Simulation summary

LiNi4O4F (space group C2/m) by r2SCAN+U => average volume per atom 9.1 Å³ per atom
AgFeF3 (space group No. 65) by r2SCAN+U => average volume per atom 13.3 Å³ per atom
Cs2Na2HfTe4 (space group No. 21) by HSE06 hybrid DFT => average volume per atom 45.4 Å³ per atom
Li3TlF6 (space group No. 146) by r2SCAN meta-GGA => average volume per atom 10.8 Å³ per atom
Mn2VTe3 (space group No. 160) by DFT (PBE) => average volume per atom 23.4 Å³ per atom
K2Cr3F9 (space group No. 8) by r2SCAN+U => average volume per atom 14.3 Å³ per atom
Cs3Au(CN)2 (space group No. 164) by r2SCAN meta-GGA => average volume per atom 29.1 Å³ per atom
FeRhF8 (space group No. 12) by r2SCAN+U => average volume per atom 12.9 Å³ per atom
KFeO2 (space group No. 33) by r2SCAN meta-GGA => average volume per atom 15.9 Å³ per atom [measured: KFeO2 (Pbca): volume = 15.55 Å³/atom (diffraction)]
Dy2MgSi2 (space group P4/mbm) by DFT (PBE) => average volume per atom 21.6 Å³ per atom [measured: volume = 21.36 Å³/atom (diffraction)]
Zr4BeP (space group No. 97) by r2SCAN meta-GGA => average volume per atom 18.4 Å³ per atom
NaBaNiH3 (space group No. 194) by r2SCAN meta-GGA => average volume per atom 14.4 Å³ per atom
K2Ni3Te4 (space group No. 166) by r2SCAN meta-GGA => average volume per atom 29.8 Å³ per atom
Ni3Sn (space group No. 59) by r2SCAN meta-GGA => average volume per atom 12.5 Å³ per atom [measured: Ni3Sn (Fm-3m): volume = 13.37 Å³/atom (diffraction)]
KBaBi (space group No. 189) by r2SCAN+rVV10 => average volume per atom 42.0 Å³ per atom
Ac2NiFeO6 (space group No. 225) by r2SCAN+U => average volume per atom 12.2 Å³ per atom